DFT results

Mg2AgCl5 (Cmcm, no. 63)
functional: PET-MAD-S 1.6 (machine-learned potential)
E_form: -1.71 eV atom⁻¹

PtNi (Pmmn)
functional: DFT-r2SCAN
E_form: -0.07 eV atom⁻¹
observed: PtNi (P4/mmm): formation enthalpy -19 kJ/mol, or -0.096 eV/atom (298 K, calorimetry)

Re8Ge (I4/mmm, no. 139)
functional: DFT-r2SCAN
E_form: 0.12 eV atom⁻¹

YTiVIr2 (I-4m2, no. 119)
functional: TM
E_form: -0.58 eV atom⁻¹

WPt2Se4Te2 (Cm, no. 8)
functional: rev-vdW-DF2
E_form: -0.21 eV atom⁻¹

Nb4Ru5Al (P4/mmm, no. 123)
functional: PET-OMat-S (machine-learned potential)
E_form: -0.32 eV atom⁻¹

TiMnFePt (F-43m, no. 216)
functional: DFT-r2SCAN
remark: doubtful
E_form: -0.50 eV atom⁻¹

ScTaRu (Pmmm)
functional: DFT (LDA)
remark: doubtful: it includes the strain energy of another functional's geometry
E_form: -0.28 eV atom⁻¹

WCrNi (Imma, no. 74)
functional: PET-OMat-S (machine-learned potential)
E_form: 0.05 eV atom⁻¹

GeBi2S2Te2 (Imm2, no. 44)
functional: r²SCAN+SOC
remark: doubtful: it includes the strain energy of another functional's geometry
E_form: -0.11 eV atom⁻¹

Cd3Pb3Se2Te4 (Cm, no. 8)
functional: DFT-PBEsol
E_form: -0.34 eV atom⁻¹

MnNi3Co3Pt (P4mm, no. 99)
functional: DFT-HSE06
remark: doubtful: the cell isn't fully relaxed
E_form: -0.25 eV atom⁻¹